Simulation summary

With r²SCAN, we obtain for SrAgNbO4 (C2/c) a density of 5.20 g/cm³, an energy above competing phases of 71 meV/atom and a cohesive energy of 5.68 eV/atom.
Calculations on GeIn2PdTe5 (P3m1) with r²SCAN+rVV10 yield a volume of 27.1 Å³/atom.
With r²SCAN, we obtain for BeMgSi2 (P4_2/nmc) a shear modulus of 44.5 GPa and a Young's modulus of 112 GPa.
With r²SCAN+rVV10, we obtain for Nb3S6Sb (P-6m2) a largest atomic moment of 0.34 μB, a magnetisation of 0.00 T and a size of the spin polarisation at Fermi level of 0.00 %.
Calculations on Ba2O24Re3Sr6Ti5 (C2/m) with r²SCAN+U yield a largest atomic moment of 1.09 μB, a magnetisation of 0.00 T and a lead of parallel spins over the best other order of -105 meV per magnetic atom.
With r²SCAN, we obtain for Co18H24Lu13 (P4/mmm) a volume of 10.9 Å³/atom.
Calculations on Bi2O3 (Ama2) with HSE06 with spin-orbit coupling yield an excess of the least direct gap over the band gap by HSE06 with spin-orbit coupling of 0.03 eV and a narrowing of HSE06's band gap by spin-orbit coupling of 0.16 eV.
With r²SCAN, we obtain for Sc3NbN4 (P63/mmc) a magnetic moment of 0.00 μB/atom.
With r²SCAN+U, we obtain for Na3CrO4 (Pmn21) a volume of 14.6 Å³/atom.
With r²SCAN, we obtain for a (1 1 1)-oriented Bi2Br6La7 surface (Fm-3m) a surface energy of 0.49 J/m2.
Measurements on Zn2VO(PO4)2 (I4cm) find an ordered moment of 0.66 μB (for V, 1.5 K, neutron powder diffraction). With r²SCAN+U+rVV10, we obtain for Zn2VO(PO4)2 (I4cm) a largest atomic moment of 0.72 μB, a magnetisation of 0.00 T and a lead of parallel spins over the best other order of -1 meV per magnetic atom.
Experiment gives V2O4 (lenoblite) a formation enthalpy of -1435 kJ/mol (298 K). With r²SCAN+U, we obtain for VO2 (F-43m) a formation energy of -2.34 eV/atom.